First-principles data

formula  symmetry  case  lab value  functional  average volume per atom [Å³/atom]
Ag<sub>3</sub>BiSe<sub>4</sub>  I-42m  -  -  r²SCAN+D3(BJ)  27.8
MgTa<sub>2</sub>O<sub>6</sub>  P4<sub>2</sub>/mnm  uniaxial strain ∥ [110]: -1.5%  unstrained MgTa2O6 (P42/mnm): volume 11.38 Å³/atom (diffraction)  PET-OMat-S (machine-learned potential)  11.6
Ti<sub>4</sub>O<sub>5</sub>  I4/m  uniaxial strain ∥ [001]: +1%  -  GFN1-xTB (tight binding)  10.0
Mg<sub>4</sub>Au<sub>3</sub>In  P4/mmm  -  -  PET-OMat-S (machine-learned potential)  19.1
ordered Al<sub>0.8</sub>Ga<sub>0.2</sub>As  I-4  -  -  PBEsol  22.9
Sr<sub>6</sub>CSCl<sub>6</sub>  P4/mmm  -  -  SevenNet-0 (machine-learned potential)  29.6
La2Ni3  Cmce  -  volume 19.68 Å³/atom (diffraction)  MACE-MPA-0 (machine-learned potential)  19.4
SbOBr  P4/nmm  under biaxial strain of +4.5% in the (001) plane  -  rev-vdW-DF2  20.6
CaMgCu<sub>2</sub>Al<sub>2</sub>  P-3m1  -  -  r²SCAN  18.8
Sc<sub>6</sub>MoO<sub>12</sub>  R-3  -  -  r²SCAN  11.3
MnO<sub>3</sub>Cl  Cmc2<sub>1</sub>  at a pressure of 4 GPa  -  rVV10  14.3
WAl<sub>5</sub>  R32  -  -  PBEsol  15.2
Pb<sub>4</sub>HgTe<sub>5</sub>  I4/mmm  under biaxial strain of -1% in the (001) plane  -  PET-MAD-S 1.6 (machine-learned potential)  33.4
C<sub>2</sub>N<sub>2</sub>S<sub>3</sub>  Pnma  at a pressure of 6 GPa  C2N2S3 (Pnma) at ambient pressure: volume 20.20 Å³/atom (diffraction)  rVV10  15.2
CrIrTe  Cmcm  at 4 GPa  -  HSE06+D3(BJ)  17.6
Sn<sub>8</sub>Si<sub>7</sub>C  R3m  at a pressure of 1 GPa  -  BEEF-vdW  26.3
CsRbHg<sub>2</sub>SbP  P-3m1  -  -  PBEsol  34.3
NbNi<sub>5</sub>  F-43m  -  -  MACE-MPA-0 (machine-learned potential)  12.1
octafluoronaphthalene (C<sub>10</sub>F<sub>8</sub>)  -  -  volume 11.76 Å³/atom (100 K, diffraction)  vdW-DF3-opt2  11.8
Au<sub>5</sub>Zn<sub>3</sub>  P4/mmm  under biaxial strain of +1% in the (001) plane  -  r²SCAN+D4  16.0
MoV<sub>2</sub>N  P4/nmm  -  -  HSE06  11.4
wolframite-type NiMoO<sub>4</sub>  -  uniaxial strain ∥ [010]: +0.8%  -  HSE06  10.6
C12H16Cl2AuN4O2  P-1  (001)-plane biaxial strain: -1.6%  -  HSE06+D3(BJ)  9.9
NdYIn<sub>2</sub>Al<sub>4</sub>  P4/mmm  -  -  MACE-MPA-0 (machine-learned potential)  21.9
MnIrPt<sub>6</sub>  I4/mmm  under biaxial strain of +2.4% in the (001) plane  -  PBEsol  15.0
InAu<sub>2</sub>Sb  P4/mmm  -  -  r²SCAN  23.0
C<sub>7</sub>H<sub>3</sub>F<sub>2</sub>N  P2<sub>1</sub>/m  -  volume 11.80 Å³/atom (172 K, diffraction)  r²SCAN+D3(BJ)-ATM  11.4
Au<sub>2</sub>CuSn<sub>4</sub>  R-3m  -  -  r²SCAN+SOC  22.6
Ti<sub>2</sub>Ni<sub>6</sub>B  Fm-3m  -  -  PBEsol  11.0
Pb<sub>2</sub>GeSiP<sub>4</sub>  I-4  -  -  PBEsol  22.3
CuVF<sub>6</sub>  R-3  -  -  TM  11.4
OsS<sub>2</sub>Br<sub>12</sub>  C2/m  -  -  rVV10  31.4